With revPBE, we obtain for InGaScAlO$_6$ in Cm, No. 8 an average electron effective mass of 0.33 mₑ.
Measurements on In0.5Ga0.5P (alloy, F-43m) find an electron mass of 0.092 m_e (film, optically detected cyclotron resonance). Calculations on ordered In$_{0.5}$Ga$_{0.5}$P in Amm2, No. 38 with r²SCAN yield an average electron effective mass of 0.10 mₑ.
With GLLB-SC, we obtain for MoO$_3$-II (remark: doubtful) an average electron effective mass of 1.06 mₑ.
With GGA-PBEsol, we obtain for Pb$_2$SnSiO$_6$ in R-3, No. 148 an average electron effective mass of 0.34 mₑ.
With r²SCAN+D3(BJ), we obtain for a freestanding sheet of Hf$_2$TiS$_6$ in C2/m, No. 12 (number of layers: 2) an average electron effective mass of 0.59 mₑ.
With GGA-PBEsol, we obtain for ferroelectric LiNbO$_3$ in R3c, No. 161 (remark: doubtful: the result may have an error that comes from the set-up or the analysis) an average electron effective mass of 1.43 mₑ.
With r²SCAN+D3(BJ), we obtain for a sheet of orthorhombic Sb2Se3 in Pnma (1 layer) an average electron effective mass of 0.15 mₑ.
With GGA-PBEsol, we obtain for K$_4$MgNi$_3$F$_{12}$ in Im-3m, No. 229 (remark: not the ground state) an average electron effective mass of 1.51 mₑ.
With r²SCAN, we obtain for CsKPO$_3$F in Pnma, No. 62 an average electron effective mass of 0.47 mₑ.
With GGA-PBE, we obtain for TiC$_2$O$_6$ in C222, No. 21 an average electron effective mass of 1.94 mₑ.
Calculations on Ga$_4$AlIn$_3$O$_{12}$ in R3, No. 146 with GGA-PBE yield an average electron effective mass of 0.20 mₑ.
Calculations on AlGa$_2$B$_3$N$_6$ in Cm, No. 8 with WC (remark: doubtful) yield an average electron effective mass of 0.42 mₑ.
With non-SCC DFTB+LJ (tight binding), we obtain for a freestanding sheet of BN in P-6m2, No. 187 (number of layers: 3) an average electron effective mass of 0.54 mₑ.
With GGA-PBE, we obtain for SrPbTi$_2$O$_6$ in Fm-3m, No. 225 (remark: doubtful) an average electron effective mass of 0.63 mₑ.
With PBE+D3, we obtain for ordered Mg$_{0.5}$Cd$_{0.5}$Cl$_2$ in C2/m, No. 12 an average electron effective mass of 0.45 mₑ.
Calculations on Y2InGaAl2N6 in P1 with r²SCAN yield an average electron effective mass of 0.40 mₑ.
Calculations on ordered GaTe$_{0.5}$Se$_{0.5}$ in Cm, No. 8 with r²SCAN+D3(BJ) yield an average electron effective mass of 0.22 mₑ.
Calculations on Ge1 Mg1 O6 Ti2 in R3 with r²SCAN yield an average electron effective mass of 2.41 mₑ.
Calculations on SnGe$_2$SeTe$_2$ in P3m1, No. 156 with GGA-PBEsol yield an average electron effective mass of 0.31 mₑ.
With rev-vdW-DF2, we obtain for a freestanding sheet of ZrNCl in R-3m, No. 166 (number of layers: 2) an average electron effective mass of 0.58 mₑ.
With GGA-PBEsol, we obtain for AuSbO$_4$ in C2/c, No. 15 (remark: doubtful) an average electron effective mass of 3.10 mₑ.
Calculations on cubic CsCdBr$_3$ with LDA yield an average electron effective mass of 0.13 mₑ.
Calculations on a freestanding sheet of portlandite (CaH$_2$O$_2$) (number of layers: 2) with r²SCAN+D3(BJ) yield an average electron effective mass of 0.76 mₑ.
Calculations on Hf2SnS3Se3 in Cm with LAK yield an average electron effective mass of 0.52 mₑ.
With PBE+D4, we obtain for GaAl$_3$InSb$_5$ in Cm, No. 8 an average electron effective mass of 0.05 mₑ.
Calculations on a freestanding sheet of WSSe in R3m, No. 160 (number of layers: 2) with RPBE (remark: doubtful) yield an average electron effective mass of 0.66 mₑ.
With GGA-PBEsol, we obtain for ZrSnGe$_2$O$_8$ in C222, No. 21 an average electron effective mass of 0.38 mₑ.
Calculations on ordered Si$_{0.5}$Ge$_{2.5}$N$_4$ in I-4, No. 82 with GGA-PBEsol yield an average electron effective mass of 0.25 mₑ.
When SiO2 (amorphous) is measured, the electron mass is 0.5 m_e (film, tunnelling effective mass, thermally grown thin oxide, Fowler-Nordheim tunnelling). Calculations on alpha-quartz SiO$_2$ in P3$_2$21, No. 154 with BLYP yield an average electron effective mass of 0.51 mₑ.
With LDA (VWN), we obtain for TlInTe$_5$ in I-4, No. 82 (remark: doubtful) an average electron effective mass of 0.14 mₑ.
Calculations on Pb$_2$HfZrO$_6$ in Imm2, No. 44 with r²SCAN yield an average electron effective mass of 0.35 mₑ.
Calculations on Cd$_2$Al$_3$GaSe$_8$ in C2, No. 5 with r²SCAN yield an average electron effective mass of 0.20 mₑ.